First-principles data

As measured, TiC (Fm-3m) has a volume of 10.13 Å³/atom (diffraction). When TiC in P6_3mc is calculated with GFN1-xTB (tight binding), the average volume per atom is 10.6 A^3/atom.
Measurements on Na2SO4 (Fddd) find a volume of 12.67 Å³/atom (diffraction). When thenardite (Na2SO4) is calculated with r²SCAN+D4, the average volume per atom is 12.3 A^3/atom.
As measured, Be2C (Fm-3m) has a = 4.34 Å (CaF2 type) and a density of 2.43 g/cm³ (antifluorite). We ran r2SCAN meta-GGA on Be2C in Fm-3m and found that its lattice constant a is 4.321 Å, its volumetric mass density is 2.473 g/cc and its average nearest-neighbour interatomic distance is 1.871 Å.
When a nanosheet of HfSSe is calculated with DFT (PBE), the calculated bandgap energy is 0.90 eV.
When LaYNb2O8 in C2 is calculated with WC (remark: doubtful: it includes the strain energy of another functional's geometry), the E_form is -3.38 eV per atom.
When Zr2HfSiO8 in Cmmm is calculated with DFT (PBE), the m_e* is 0.79 m0.
In the lab, CuInO2 (R-3m) shows a volume of 13.60 Å³/atom (diffraction). We ran DFT-LDA on CuInO2 in P3m1 and found that its average volume per atom is 13.3 A^3/atom.
We ran vdW-DF-cx on ZrTi3Si4 in Pm and found that its electronic DOS in a window of about ±0.2 eV centered on the Fermi energy is 0.302 states/eV per atom.
We ran DFT (PBEsol) on InGaAl2P4 in Cm and found that its reciprocal of the direction-averaged inverse hole effective mass is 0.269 m0.
We ran PET-OMat-S (machine-learned potential) on C2Ge5Si5 in P3m1 and found that its lowest zone-center optical phonon frequency (negative if imaginary) is 45.02 cm⁻¹.
When WTiO4 in Cmmm (biaxially strained by -1.5% in the (100) plane) is calculated with SevenNet-0 (machine-learned potential) (remark: doubtful: it relaxed to a cell whose proportions differ from the given one's by over 8%), the average volume per atom is 11.3 A^3/atom.
When NbSnS4 in P-3m1 is calculated with rev-vdW-DF2, the calculated bandgap energy is 0.00 eV.
Experimentally, LiIn (Fd-3m) has a volume of 19.53 Å³/atom (diffraction). We ran PW91 on LiIn in Pm-3m and found that its average volume per atom is 19.9 A^3/atom.
When YNbO4 in P-4m2 (under 4 GPa) is calculated with DFT (PBE), the reciprocal of the direction-averaged inverse hole effective mass is 1.488 m0.
We ran DFT (PBE) on Sc3In2Al3N8 in Cm (biaxially strained by +2.25% in the (010) plane) and found that its maximum distance from In to its first-shell neighbors is 2.422 Å and its relative change in the (010) interplanar spacing is -1.918 %.
In experiments on unstrained CuRh2O4 (I41/amd), the volume is 10.76 Å³/atom (295 K, diffraction). We ran PET-OMat-S (machine-learned potential) on cubic CuRh2O4 (uniaxially strained by +0.75% along [110]) and found that its average volume per atom is 11.3 A^3/atom.
When Ga2AlN3 in P6_3mc (biaxially strained by -1% in the (10-10) plane) is calculated with MACE-MPA-0 (machine-learned potential), the average volume per atom is 11.2 A^3/atom.
When Co5Pd3 in P-6m2 (-0.5% uniaxial strain along [0001]) is calculated with DFT (PBE), the net magnetization is 1.19 μ_B/atom.
Experimentally, unstrained ReB2 (P63/mmc) has a volume of 9.08 Å³/atom (diffraction). When hexagonal ReB2 in P6_3/mmc (uniaxially strained by -2% along [1-100]) is calculated with PET-OMat-S (machine-learned potential), the average volume per atom is 9.0 A^3/atom.
When Hf2SnSiO8 in I-4m2 (biaxially strained by +2% in the (001) plane) is calculated with TASK, the calculated minimum direct band gap is 5.128 eV.
When Cd5S4Se in Cm is calculated with PET-OMAD-S (machine-learned potential), the E_form is -0.62 eV per atom.
When Zn5Se4Te in I-4m2 is calculated with WC, the calculated bandgap energy is 0.75 eV.
We ran vdW-DF-cx on NaAgH2O2 in Pma2 (+2.4% biaxial strain in the (010) plane, other dimensions held) and found that its m_e* is 0.67 m0.
We ran TPSS on TiRuPtAl in P4mm and found that its average volume per atom is 14.5 A^3/atom.
In the lab, unstrained ZrO2 (P42/nmc) shows a volume of 11.16 Å³/atom (diffraction). We ran MACE-MPA-0 (machine-learned potential) on ZrO2 in P4_2/nmc (biaxially strained by -1.6% in the (001) plane) and found that its average volume per atom is 11.5 A^3/atom.
Experiment gives GaAs (zincblende, F-43m) a band gap of 1.4 eV. We ran PW91 on GaAs in P6_3/mmc and found that its calculated bandgap energy is 0.00 eV.
When CoNi7Ge4Si4 in Pm (+1% biaxial strain in the (010) plane) is calculated with SevenNet-0 (machine-learned potential), the average volume per atom is 12.9 A^3/atom.
We ran SevenNet-l3i5 (machine-learned potential) on MoAl2 in I41/amd and found that its average volume per atom is 15.3 A^3/atom.
In experiments on RbCdF3 (Pm-3m), the density is 4.971 g/cm³ (perovskite (cubic), 298 K, X-ray) and a = 4.398 Å (cubic perovskite, x-ray diffraction). When cubic RbCdF3 in Pm-3m is calculated with DFT (PBE), the volumetric mass density is 4.643 g/cc, the average nearest-neighbour interatomic distance is 2.437 Å, the lattice constant a is 4.500 Å and the mean distance between the rubidium site and the 12 closest atoms is 3.182 Å.
We ran PBE+U on Ca2TiSnO6 in P4/mmm (remark: doubtful) and found that its reciprocal of the direction-averaged inverse hole effective mass is 1.216 m0.
When cuprite Cu2O (uniaxially strained by +4.5% along [110]) is calculated with DFT (PBEsol), the energy relative to the unstrained structure is 0.900 meV atom⁻¹ and the axial stress under uniaxial loading (tensile positive) is 0.518 GPa.
When SiGe in Ama2 (shear strain of +4.5% between the [001] and [010] directions) is calculated with DFT (PBE), the average nearest-neighbour interatomic distance is 2.399 Å, the shortest bond length from Si to its first coordination sphere is 2.359 Å and the maximum distance from Si to its first-shell neighbors is 2.483 Å.